DFT results

Task: estimate the DFT (PBEsol) result for Sn4SSe2Te (space group P4mm) (on the lattice of Pb4SSe2Te).
Answer: average nearest-neighbour interatomic distance 2.847 Å and average Sn-site bond length (first coordination sphere) 3.064 Å

Task: estimate the DFT (PBEsol) result for CrGaB2O6 (space group R-3) (spins up-up-down).
Answer: average nearest-neighbour interatomic distance 1.504 Å

Q: What does DFT (r2SCAN) give for Zn5Ir6Al (space group Immm) (+2% uniaxial strain along [100], other dimensions held)?
A: The average nearest-neighbour interatomic distance is 2.591 Å, the minimum first-shell distance around Ir is 2.574 Å and the maximum first-shell Ir–neighbour separation r_max is 2.642 Å.

Q: What does r2SCAN+D3(BJ) give for InSnS3 (space group C2/m) (on the lattice of InGeS3)?
A: The average nearest-neighbour interatomic distance is 2.433 Å and the average of the 4 shortest interatomic distances from the Sn site is 2.386 Å.

Task: estimate the hybrid DFT (HSE06) result for ScCsTe2O8 (space group P-3m1) (on the lattice of ScCsSe2O8).
Answer: average nearest-neighbour interatomic distance 1.927 Å and average of the 4 shortest interatomic distances from the Te site 1.783 Å

Q: What does DFT (PBEsol) give for U3O8 (space group P-31m) (+5.4% shear strain between [1-100] and [11-20])?
A: The average nearest-neighbour interatomic distance is 2.113 Å, the minimum first-shell distance around O is 2.065 Å and the maximum first-shell O–neighbour separation r_max is 2.677 Å.

Task: estimate the DFT (PBEsol) result for Ni4SnSi3 (space group Cmm2) (on the lattice of Ni4GeSi3).
Answer: average nearest-neighbour interatomic distance 2.291 Å and average of the 10 shortest interatomic distances from the Sn site 2.519 Å

Task: estimate the DFT (r2SCAN) result for Ba3ScTi2O9 (space group P-3m1) (on the lattice of Ba3ScMn2O9).
Answer: average nearest-neighbour interatomic distance 2.120 Å and average of the 6 shortest interatomic distances from the Ti site 1.954 Å

Q: What does DFT (PBEsol) give for Sc2N3 (space group P-3m1) (on the lattice of U2N3)?
A: The average nearest-neighbour interatomic distance is 2.244 Å and the average of the 7 shortest interatomic distances from the Sc site is 2.354 Å.

Q: What does DFT (PBEsol) give for RbNa2AgO2 (space group I4/mmm) (on the lattice of CsNa2AgO2)?
A: The average nearest-neighbour interatomic distance is 2.309 Å and the average of the 14 shortest interatomic distances from the Rb site is 3.358 Å.

Measurements on HfSi (Pnma) find a = 6.889, b = 3.772, c = 5.223 Å (diffraction, on the paper's own axes).
Q: What does DFT (PBEsol) give for FeB-type HfSi (space group Pnma)?
A: The average nearest-neighbour interatomic distance is 2.568 Å, the cell parameter a is 6.824 Å, the cell length b is 3.760 Å, the unit cell dimension c is 5.199 Å and the average of the 7 shortest interatomic distances from the Hf site is 2.732 Å.

Q: What does DFT (PBEsol) give for MnPd5As (space group P4/mmm) (spins up-up-down)?
A: The average nearest-neighbour interatomic distance is 2.554 Å.

Task: estimate the DFT (r2SCAN) result for ScPd6Sb (space group P4/mmm) (+2.4% biaxial strain in the (100) plane, other dimensions held).
Answer: average nearest-neighbour interatomic distance 2.798 Å, minimum first-shell distance around Sb 2.816 Å and maximum first-shell Sb–neighbour separation r_max 2.904 Å

Q: What does DFT (r2SCAN) give for HfRh4Ag2Si (space group P4/mmm) (on the lattice of HfRh4Zn2Si)?
A: The average nearest-neighbour interatomic distance is 2.593 Å and the average Ag-site bond length (first coordination sphere) is 2.739 Å.

Q: What does DFT (PBEsol) give for Rb2AgCl (space group Cmcm) (on the lattice of Cs2AgCl)?
A: The average nearest-neighbour interatomic distance is 3.174 Å and the average Rb-site bond length (first coordination sphere) is 3.556 Å.

Task: estimate the DFT (PBEsol) result for CaGaGe (space group P63/mmc) (on the lattice of CaGaPb).
Answer: average nearest-neighbour interatomic distance 2.888 Å and average of the 3 shortest interatomic distances from the Ge site 2.741 Å

Q: What does DFT (r2SCAN) give for Sc6C2N (space group C2/m) (on the lattice of Y6C2N)?
A: The average nearest-neighbour interatomic distance is 2.360 Å and the average of the 3 shortest interatomic distances from the Sc site is 2.387 Å.

Q: What does HSE06+D3 give for TiS3 (space group P21/m) (+3.6% shear strain between [100] and [010])?
A: The average nearest-neighbour interatomic distance is 2.226 Å, the minimum first-shell distance around Ti is 2.439 Å and the maximum first-shell Ti–neighbour separation r_max is 2.632 Å.

Task: estimate the r2SCAN+D3(BJ) result for Pd4Te3SeBr8 (space group Cm) (on the lattice of Pd4Te3SeI8).
Answer: average nearest-neighbour interatomic distance 2.611 Å and average Br-site bond length (first coordination sphere) 2.827 Å

Q: What does DFT (r2SCAN) give for Ti5VC6 (space group C2/m) (on the lattice of Hf5VC6)?
A: The average nearest-neighbour interatomic distance is 2.259 Å and the average of the 6 shortest interatomic distances from the Ti site is 2.288 Å.

Q: What does DFT (r2SCAN) give for Rb2Pb3Te5 (space group C2/m) (on the lattice of Rb2Ge3Te5)?
A: The average nearest-neighbour interatomic distance is 3.052 Å and the average Pb-site bond length (first coordination sphere) is 3.025 Å.

Task: estimate the DFT (r2SCAN) result for anti-rutile Ti2N (+4.5% shear strain between [110] and [001]).
Answer: average nearest-neighbour interatomic distance 2.054 Å, minimum first-shell distance around N 2.036 Å and maximum first-shell N–neighbour separation r_max 2.108 Å

Q: What does hybrid DFT (HSE06) give for Ba3GeSe4 (space group P4/mmm) (on the lattice of Ba3GeS4)?
A: The average nearest-neighbour interatomic distance is 2.982 Å and the average of the 6 shortest interatomic distances from the Se site is 3.111 Å.

Q: What does DFT (PBEsol) give for Re3Fe7Ni2Pd2 (space group P4mm) (on the lattice of Mn3Fe7Ni2Pd2)?
A: The average nearest-neighbour interatomic distance is 2.476 Å and the average of the 12 shortest interatomic distances from the Re site is 2.538 Å.

Task: estimate the DFT (r2SCAN) result for Ti4Ga3Al (space group Pmm2) (on the lattice of Zr4Ga3Al).
Answer: average nearest-neighbour interatomic distance 2.714 Å and average of the 7 shortest interatomic distances from the Ti site 2.864 Å

Task: estimate the DFT (r2SCAN) result for Zr2Te (space group P63/mmc) (on the lattice of Ti2Te).
Answer: average nearest-neighbour interatomic distance 2.759 Å and average of the 6 shortest interatomic distances from the Zr site 2.829 Å

Task: estimate the DFT (PBEsol) result for BiAlB2O6 (space group C2) (+1.12% shear strain between [100] and [010]).
Answer: average nearest-neighbour interatomic distance 1.481 Å, minimum first-shell distance around B 1.345 Å and maximum first-shell B–neighbour separation r_max 1.407 Å

Task: estimate the DFT (PBEsol) result for MnRuGe (space group P63/mmc) (on the lattice of MnCoGe).
Answer: average nearest-neighbour interatomic distance 2.385 Å and average of the 11 shortest interatomic distances from the Ru site 2.530 Å

Q: What does r2SCAN+D3(BJ) give for InSbSSe2 (space group P3m1) (+1% uniaxial strain along [11-20], other dimensions held)?
A: The average nearest-neighbour interatomic distance is 2.718 Å, the minimum first-shell distance around Sb is 2.746 Å and the maximum first-shell Sb–neighbour separation r_max is 2.915 Å.

Q: What does hybrid DFT (HSE06) give for orthorhombic ZnSiN2 (space group Pna21) (+3.6% shear strain between [100] and [010])?
A: The average nearest-neighbour interatomic distance is 1.812 Å, the minimum first-shell distance around N is 1.729 Å and the maximum first-shell N–neighbour separation r_max is 1.758 Å.

Task: estimate the hybrid DFT (HSE06) result for Pb3Mg2Se5 (space group R-3m) (+2% biaxial strain in the (11-20) plane, other dimensions held).
Answer: average nearest-neighbour interatomic distance 2.948 Å, minimum first-shell distance around Se 2.817 Å and maximum first-shell Se–neighbour separation r_max 3.107 Å

Q: What does DFT (r2SCAN) give for KBe2BO3H2 (space group R32) (on the lattice of KBe2BO3F2)?
A: The average nearest-neighbour interatomic distance is 1.562 Å and the average H-site bond length (first coordination sphere) is 1.452 Å.